compound, space group, case, functional, remark, result, measured
TiB12C2, "R-3m, No. 166", -, GGA-PBE, -, density of states within about 0.4 eV of the Fermi level 0.261 states/eV per atom, -
ordered Ge0.5Si0.5C, "P3m1, No. 156", -, r²SCAN, -, density of states within about 0.4 eV of the Fermi level 0.162 states/eV per atom, -
ReMoO5, "Cc, No. 9", at 4 GPa, r²SCAN, "doubtful: the average over energy may be far from the value at the Fermi level itself, and can even change the other way", density of states within about 0.4 eV of the Fermi level 0.352 states/eV per atom, -
WPbSi2O8, "Pmmm, No. 47", -, GGA-PBE, doubtful, density of states within about 0.4 eV of the Fermi level 0.329 states/eV per atom, -
Sn, "Pm-3m, No. 221", started as R-3m, GGA-PBE, -, density of states within about 0.4 eV of the Fermi level 0.582 states/eV per atom, -
ZrPtS2Se2, "P-3m1, No. 164", +6.75% shear strain between [1-100] and [11-20], optB88-vdW, -, density of states within about 0.4 eV of the Fermi level 0.161 states/eV per atom, -
TaNbW2As8, "Cm, No. 8", -1% biaxial strain in the (100) plane, GGA-PBE, -, density of states within about 0.4 eV of the Fermi level 0.332 states/eV per atom, -
HfCo6Ge6, "P6/mmm, No. 191", -1.6% uniaxial strain along [1-100], GGA-PBEsol, -, density of states within about 0.4 eV of the Fermi level 0.745 states/eV per atom, -
Cu3S2Se, P-6m2, -1.2% uniaxial strain along [0001], DFT-LDA, -, "density of states within about 0.4 eV of the Fermi level 0.312 states/eV per atom; energy relative to the unstrained cell 1.265 meV/atom; uniaxial stress, positive in tension -1.983 GPa", -
Sr4AgCuO8, C2/m, -1.5% biaxial strain in the (001) plane, vdW-DF-C09, doubtful, density of states within about 0.4 eV of the Fermi level 0.356 states/eV per atom, -
MoSi3C4, P3m1, -, GGA-PBE, "doubtful: the average over energy may be far from the value at the Fermi level itself, and can even change the other way", density of states within about 0.4 eV of the Fermi level 0.229 states/eV per atom, -
pyrite CoS2, -, -, GGA-PBEsol, -, density of states within about 0.4 eV of the Fermi level 0.576 states/eV per atom; spin polarisation near the Fermi level 24.89 %; largest spin moment on one atom 0.730 μB, "ordered moment = 0.9 μB (pyrite, for Co, 2 K)"
Ta2Nb3TiC6, Pm, "-3.6% uniaxial strain along [010], other dimensions held", r²SCAN, -, "density of states within about 0.4 eV of the Fermi level 0.315 states/eV per atom; energy relative to the unstrained cell 29.81 meV/atom; uniaxial stress, positive in tension -24.45 GPa", -
KNb4O5F, "P4/mmm, No. 123", +5.4% shear strain between [100] and [001], r²SCAN, -, density of states within about 0.4 eV of the Fermi level 0.205 states/eV per atom; energy relative to the unstrained cell 7.102 meV/atom; shear stress 3.203 GPa, -
In4Al2N3As3, Pmm2, -3% biaxial strain in the (001) plane, GGA-PBEsol, -, "density of states within about 0.4 eV of the Fermi level 0.214 states/eV per atom; mean in-plane stress, positive in tension -2.833 GPa", -
Mn3AgN, "P-4m2, No. 115", -, GGA-PBE, -, density of states within about 0.4 eV of the Fermi level 0.788 states/eV per atom; largest spin moment on one atom 3.198 μB, Mn3AgN (Pm-3m): ordered moment = 3.1 μB (for Mn)
FeNiSn2, "P6/mmm, No. 191", -, r²SCAN, -, density of states within about 0.4 eV of the Fermi level 0.517 states/eV per atom; spin polarisation near the Fermi level -3.67 %; largest spin moment on one atom 2.434 μB, -
W2MoReS8, "Pmm2, No. 25", -, r²SCAN+rVV10, -, density of states within about 0.4 eV of the Fermi level 0.233 states/eV per atom, -
Ru5Cu2Al7, "P4/mmm, No. 123", +0.8% biaxial strain in the (001) plane, GGA-PBEsol, "doubtful: the average over energy may be far from the value at the Fermi level itself, and can even change the other way", density of states within about 0.4 eV of the Fermi level 0.481 states/eV per atom, -
Zr4AlN3, "P63/mmc, No. 194", -, TPSS, -, density of states within about 0.4 eV of the Fermi level 0.255 states/eV per atom, -
Ni2HgSe3, "P-3m1, No. 164", on the lattice of Pt2HgSe3, optB86b-vdW, -, density of states within about 0.4 eV of the Fermi level 0.369 states/eV per atom, -
CeNO4, "Cmcm, No. 63", -, GGA-PBE, doubtful, density of states within about 0.4 eV of the Fermi level 0.765 states/eV per atom; spin polarisation near the Fermi level 83.38 %, -
Ta3Si3C5, "Cm, No. 8", +2% biaxial strain in the (001) plane, GGA-PBEsol, -, "density of states within about 0.4 eV of the Fermi level 0.214 states/eV per atom; energy relative to the unstrained cell 13.92 meV/atom; mean in-plane stress, positive in tension 10.13 GPa", -
WGeSi, "Amm2, No. 38", -, GGA-PBE, doubtful, density of states within about 0.4 eV of the Fermi level 0.203 states/eV per atom, -